DFT results

Q: What does r2SCAN give for monoclinic Lu4(BO3)2(CO3)3 (No. 15)?
A: The density is 5.69 g/cm³ and the cohesive energy is 6.71 eV/atom.

Q: What does PBE give for rhombohedral KN3 (No. 166)?
A: The volume is 21 Å³/atom.
In the lab, KN3 (I4/mcm) shows a volume of 16.62 Å³/atom (diffraction).

Q: What does r2SCAN give for Sc2Rh3Zn (P-3m1)?
A: The volume is 15 Å³/atom.

Task: estimate the rev-vdW-DF2 result for HgTaS2 (Pmc21).
Answer: formation energy -0.9 eV/atom

Task: estimate the HSE06 result for half-Heusler LiCdSb.
Answer: calculated least direct gap 1.05 eV and calculated band gap with spin-orbit coupling 0.82 eV

Q: What does r²SCAN+rVV10 give for tetragonal Na2Tl2OBr2 (No. 139) (remark: without LO-TO splitting)?
A: The highest zone-center phonon is 330 cm-1.

Task: estimate the r2SCAN result for MgWO4 (P-1).
Answer: magnetic moment 0.0 μB/atom

Task: estimate the r2SCAN result for orthorhombic ZnPt(CN)4 (No. 71) (spin-paired calculation).
Answer: volume 16 Å³/atom

Task: estimate the r2SCAN result for rhombohedral CuPN2 (No. 166) (temperature: 300, grain: 20).
Answer: mean lattice thermal conductivity with one isotope of each element at 300 K by the Boltzmann equation in r2SCAN 125.71 W/(m K), mean width of the phonons, as a share of their frequency, at 300 K by the Boltzmann equation in r2SCAN 0.5 %, share of the lattice thermal conductivity that is tunnelling between modes at 300 K by the Boltzmann equation in r2SCAN 0.0 % and share of the heat-carrying phonons' scattering that is by four-phonon collisions at 300 K by the Boltzmann equation in r2SCAN 9 %

Task: estimate the r2SCAN result for monoclinic PdAsP (No. 9).
Answer: static dielectric constant 21

Q: What does a symmetry test for piezoelectricity give for inverse perovskite LiBaF3?
A: The size of the longitudinal piezoelectric coefficient d along c is 0.0 pC/N, the largest coupling of a longitudinal thickness vibration is 0.0 %, the largest longitudinal piezoelectric strain coefficient is 0.0 pC/N, the largest longitudinal piezoelectric stress coefficient is 0.00 C/m², the largest transverse coefficient e31,f of a clamped film is 0.00 C/m² and the largest longitudinal piezoelectric voltage coefficient is 0 mV m/N.

Q: What does Boltzmann equation in PET-MAD (on a structure that the potential relaxed and DFT didn't) give for tetragonal Na2LaYO4 (No. 119) (temperature: 300)?
A: The mean lattice thermal conductivity at 300 K by the Boltzmann equation in a learned potential is 3.70 W/(m K), the lattice thermal conductivity in its best direction at 300 K by the Boltzmann equation in a learned potential is 4.10 W/(m K), the lattice thermal conductivity in its worst direction at 300 K by the Boltzmann equation in a learned potential is 2.80 W/(m K), the ratio of the best direction's lattice thermal conductivity to the worst's at 300 K by the Boltzmann equation in a learned potential is 1.46, the mean lattice thermal conductivity with one isotope of each element at 300 K by the Boltzmann equation in a learned potential is 3.70 W/(m K) and the mean width of the phonons, as a share of their frequency, at 300 K by the Boltzmann equation in a learned potential is 6.1 %.

Task: estimate the r2SCAN result for orthorhombic Cs2LiPS4 (No. 36).
Answer: formation energy -1.2 eV/atom

Task: estimate the r²SCAN, for the best-conducting or the mean polarisation result for Ti5Al2C3 MAX phase.
Answer: energy of the lowest plasmon for the best-conducting or the mean polarisation 16.71 eV

Q: What does r2SCAN give for hexagonal ScFeGe (No. 189)?
A: The root-mean-square Fermi velocity is 1.06 10⁵ m/s.

Q: What does r2SCAN give for Li2HgSn (Fm-3m)?
A: The volume is 19 Å³/atom.

Q: What does r²SCAN+rVV10 give for orthorhombic CaSn2F6 (No. 42)?
A: The calculated least direct gap is 4.00 eV.

Q: What does HSE06 give for monoclinic CsPO3 (No. 14)?
A: The calculated least direct gap is 6.97 eV and the density is 3.66 g/cm³.

Task: estimate the Boltzmann equation in PET-MAD, on a structure that the potential relaxed and DFT didn't result for hexagonal NaTaW2S6 (No. 189) (temperature: 300).
Answer: share of the lattice thermal conductivity that is tunnelling between modes at 300 K by the Boltzmann equation in a learned potential 1 %, share of the heat-carrying phonons' scattering that is by four-phonon collisions at 300 K by the Boltzmann equation in a learned potential 12 % and free path beyond which half of the heat is carried at 300 K by the Boltzmann equation in a learned potential 70.3 nm

Q: What does a learned potential, which relaxed it where DFT didn't give for tetragonal BaCa2Si (No. 129)?
A: The volume, as a learned potential alone relaxes it is 35.76 Å³ per atom, the formation energy, as a learned potential alone relaxes it is -0.317 eV per atom and the energy above rivals, as a learned potential alone relaxes it is 47 meV per atom.

Task: estimate the r²SCAN+D4 result for monoclinic Hg2SO3F2 (No. 11).
Answer: calculated least direct gap 3.32 eV

Task: estimate the r2SCAN result for orthorhombic Ca2Pd2CuGe3 (No. 38).
Answer: highest vibration at Γ, without the longitudinal shift 262 cm⁻¹, lowest optical vibration 74 cm⁻¹ and frequency of Ca in step with its own copies 153 cm⁻¹

Q: What does a calculation of effective masses (r²SCAN on HSE06's structure, without spin-orbit coupling) give for ScGa2N3 (Cmc21)?
A: The hole mass in the lightest direction is 2.20 mₑ, the hole mass in the heaviest direction is 12.29 mₑ, the holes' distance to the next band at their edge is 0.38 eV, the electrons' least distance to the next band, among the states near their edge is 0.18 eV and the holes' least distance to the next band, among the states near their edge is 0.07 eV.

Q: What does DD-RSH-CAM with spin-orbit coupling give for B1 CsH?
A: The calculated band gap is 4.7 eV.
In the lab, it shows a band gap of 4.4 eV (at zero pressure).